Task: estimate the r2SCAN result for TiMo2N3 (P-6m2).
Answer: V/N 9.9 Å³ per atom

Task: estimate the PBE result for HfMoTi2O8 (Cmm2).
Answer: V/N 11.4 Å³ per atom

Task: estimate the PET-OMat-S (machine-learned potential) result for V3Mn3Sn2 (P-6m2) ((0001) in-plane biaxial strain of -0.8%).
Answer: V/N 14.4 Å³ per atom

Task: estimate the PBE result for AgZr2 (Fmmm).
Answer: V/N 21.5 Å³ per atom
As measured, AgZr2 (I4/mmm) has a volume of 21.08 Å³/atom (diffraction).